Simulation summary

formula  symmetry  case  method  result  measured
Ti2FeCoSb2  P-4m2  -  DFT (PBEsol)  lattice parameter a 4.135 Å; cell length c 5.835 Å  -
Mo2STe3  P3m1  -  r2SCAN+rVV10  lattice parameter a 3.447 Å; cell length c 27.39 Å  -
NiHg4  Im-3m  -  r2SCAN meta-GGA  lattice parameter a 6.076 Å  a = 6.016 Å (bcc)
YAgTe2O8  I-4  -  r2SCAN meta-GGA  lattice parameter a 5.269 Å; cell length c 11.38 Å  -
Ga5Al3AsSb7  Pmm2  Sn substituting for Al (site 2 of 3), 1 in 6  r2SCAN meta-GGA  lattice parameter a 4.352 Å; lattice parameter b 8.783 Å; cell length c 12.08 Å; mean dopant–neighbour distance over the 4 closest atoms 2.825 Å; volume change per atom 2.099 %  -
SbTe  P-3m1  Ga at the Sb position (site 2 of 3), 5.56% Ga doping  r2SCAN+D3(BJ)  lattice parameter a 4.271 Å; cell length c 24.05 Å; mean dopant–neighbour distance over the 6 closest atoms 2.935 Å; volume change per atom -1.502 %  -
MgLaCoAl2  P4/mmm  Ni at the Co position, 1 of 8 replaced  r2SCAN meta-GGA  lattice parameter a 4.579 Å; cell length c 4.762 Å; mean dopant–neighbour distance over the 6 closest atoms 2.338 Å; volume change per atom 0.275 %  -
chalcopyrite cadmium tin arsenide  -  -  DFT (PBEsol)  lattice parameter a 6.096 Å; cell length c 11.99 Å; crystal density 5.677 g/cm³; mean distance to the closest neighbouring atom 2.624 Å; Cd–neighbour distance averaged over the 4 closest atoms 2.628 Å  a = 6.099, c = 11.926 Å (chalcopyrite, powder XRD), density 5.72 g/cm³ (chalcopyrite)